* KHf2Zr4As3Te6 (space group C2/m, no. 12): DFT-r2SCAN plasma frequency along a 3.81 eV, plasma frequency along b 3.78 eV, plasma frequency along c 0.30 eV, ratio of the middle to the lowest plasma frequency 12.6
* Si(SeO3)2 (space group Pa-3, no. 205): r2SCAN+rVV10 formation energy -1.52 eV per atom
* Sc4ZrN5 (space group I4/m, no. 87), spin-orbit: if heavy: DFT-r2SCAN phonon-limited resistivity at 300 K along the best direction in r2SCAN, with any correction for spin-orbit coupling 11.65 μΩ cm, ratio of the highest to the lowest resistivity by direction in r2SCAN, with any correction for spin-orbit coupling 1.02, phonon-limited resistivity at 77 K by Ziman's formula in r2SCAN, with any correction for spin-orbit coupling 0.34 μΩ cm, rise of the phonon-limited resistivity with temperature at 300 K 0.538 % per K, Drude lifetime of the electrons at 300 K in r2SCAN, with any correction for spin-orbit coupling 19.9 fs, plasma energy in r2SCAN, with any correction for spin-orbit coupling 4.57 eV
* MnCrN2 (space group P4/mmm, no. 123): r2SCAN, at 300 K with vibrations volume at 300 K with vibrations by r2SCAN 9.15 Å³ per atom
* FeGaBP3O12 (space group P63): r2SCAN+U bulk modulus 79 GPa
* Tb2MgGe2H (space group P4/mbm, no. 127): DFT-r2SCAN resistivity at 300 K of a square wire 8 nm wide in r2SCAN 42.4 μΩ cm
* Sc4PtAu3 (space group Im-3m, no. 229), (211) slab: DFT-r2SCAN surface energy 1.31 J/m²
* (NO)(PF6) (space group P1): the Bethe-Salpeter equation for an X-ray absorption spectrum (on r2SCAN's bands) cross-section at the first peak of the N K edge by the Bethe-Salpeter equation 17.22 Mb
* monoclinic AlNbO4: DFT-r2SCAN calculated band gap 4.04 eV
* double perovskite Ba2MnWO6 (space group Fm-3m), temperature: 300, mass of: O, mass: 8.0: Boltzmann equation in r2SCAN+U, with O's mass set to 8 mean width of the phonons, as a share of their frequency, at 300 K by the Boltzmann equation in r2SCAN+U, with one element's mass changed 2.41 %, share of the lattice thermal conductivity that is tunnelling between modes at 300 K by the Boltzmann equation in r2SCAN+U, with one element's mass changed 7.00 %, share of the heat-carrying phonons' scattering that is by four-phonon collisions at 300 K by the Boltzmann equation in r2SCAN+U, with one element's mass changed 10.8 %, free path beyond which half of the heat is carried at 300 K by the Boltzmann equation in r2SCAN+U, with one element's mass changed 10.9 nm
* Pt6AsTe3 (space group R3m, no. 160): DFT-r2SCAN formation energy -0.28 eV per atom
* Nb3O5F4 (space group C2/m): G₀W₀@r2SCAN narrowing of the bands at the Fermi level by G0W0 from r2SCAN 3 %, occupied bandwidth by G0W0 from r2SCAN 0.37 eV, quasiparticle weight Z at the Fermi level by G0W0 from r2SCAN 0.55
* Na4Li7CuP4 (space group P-43m, no. 215): r2SCAN+rVV10 formation energy -0.57 eV per atom
* AlB4 (space group P6/mmm, no. 191): r2SCAN, from the optical spectrum plasma energy of the free electrons 7.98 eV
* Gd6BeI12 (space group R-3): DFT-r2SCAN density 5.41 g/cm³, energy above competing phases 80 meV/atom, cohesive energy 3.63 eV/atom
* MgWO4 (space group P-1, no. 2): DFT-r2SCAN electronic permittivity 2.62, lowest optical vibration at Γ 51 cm⁻¹, highest vibration at Γ, with the longitudinal shift 1020 cm⁻¹
* Co2VSb (space group Fm-3m, no. 225): DFT-r2SCAN volume 13.4 Å³ per atom
* CuB3SeS3 (space group C2/m, no. 12), temperature: 300: Boltzmann equation in PET-MAD, on a structure that the potential relaxed and DFT didn't mean lattice thermal conductivity at 300 K by the Boltzmann equation in a learned potential 4.93 W/(m K), lattice thermal conductivity in its best direction at 300 K by the Boltzmann equation in a learned potential 8.38 W/(m K), lattice thermal conductivity in its worst direction at 300 K by the Boltzmann equation in a learned potential 2.00 W/(m K), ratio of the best direction's lattice thermal conductivity to the worst's at 300 K by the Boltzmann equation in a learned potential 4.20, mean lattice thermal conductivity with one isotope of each element at 300 K by the Boltzmann equation in a learned potential 5.15 W/(m K), mean width of the phonons, as a share of their frequency, at 300 K by the Boltzmann equation in a learned potential 2.11 %
* SnSiO4 (space group Cmcm), wavelength: 248, thickness: 2000, diameter: 80, bias: 5, gap: HSE06, bands: semilocal: AMSET (on r2SCAN's bands) mobility of electrons in the photodiode 97.8 cm²/(V s), mobility of holes in the photodiode 8.9 cm²/(V s)
* RuPtAl2 (space group P4/mmm, no. 123): DFT-r2SCAN shear modulus 105 GPa, Young's modulus 271 GPa
* Li2HgTe2 (space group Fdd2, no. 43): r2SCAN+rVV10 volume 27.3 Å³ per atom
* WMoTe4 (space group Pmma, no. 51), (100) slab: DFT-r2SCAN ionization potential 4.93 eV
* Pt8Te (space group I4/mmm), (101) surface: r2SCAN+rVV10 work function 5.02 eV
* BaBi3Ge3As5O24 (space group P3, no. 143), temperature: 300: DFT-HSE06 lattice thermal conductivity along c at 300 K by the Boltzmann equation in HSE06 2.96 W/(m K)
* CsGeTe2 (space group P21/c, no. 14): DD-RSH-CAM with spin-orbit coupling calculated band gap 1.59 eV
* weissbergite (TlSbS2) (space group P-1, no. 2): DFT-r2SCAN volume 28.0 Å³ per atom [lab value: volume 26.66 Å³/atom (diffraction)]
* CdPdO3 (space group Cmcm): r2SCAN+rVV10 formation energy -0.86 eV per atom
* NbOI3 (space group Cm, no. 8): r2SCAN+rVV10 density 4.71 g/cm³, energy above competing phases 46 meV/atom, cohesive energy 3.96 eV/atom
* TiSn2O6 (space group P42/mnm), temperature: 300: Boltzmann equation in PET-MAD, on a structure that the potential relaxed and DFT didn't share of the lattice thermal conductivity that is tunnelling between modes at 300 K by the Boltzmann equation in a learned potential 2.00 %, share of the heat-carrying phonons' scattering that is by four-phonon collisions at 300 K by the Boltzmann equation in a learned potential 4.0 %, free path beyond which half of the heat is carried at 300 K by the Boltzmann equation in a learned potential 53.3 nm, lattice thermal conductivity along a at 300 K by the Boltzmann equation in a learned potential 18.58 W/(m K), lattice thermal conductivity along b at 300 K by the Boltzmann equation in a learned potential 18.58 W/(m K), lattice thermal conductivity along c at 300 K by the Boltzmann equation in a learned potential 19.82 W/(m K)
* Sr10Au5Bi2Sb3 (space group I4/mmm, no. 139), temperature: 600, bands: hse06, carriers: electrons, doping: 19: phonons at Γ and the response to a field (r2SCAN+rVV10) static permittivity, as AMSET was given it 30.5, polar phonon's effective energy 16 meV
* SrLaAlSiO6 (space group F-43m): DFT-r2SCAN (remark: the crystal is unstable) energy given off in reacting with ice 2.21 eV per molecule
* Sc7Hf2TaN10 (space group P2/m, no. 10), double counting: following, bands: r2scan, kelvin: 600, wavelength: 633: r2SCAN+DMFT at 600 K with no U on the anions, paramagnetic energy of the lowest plasmon by DMFT, for the best-conducting or the mean polarisation 2.24 eV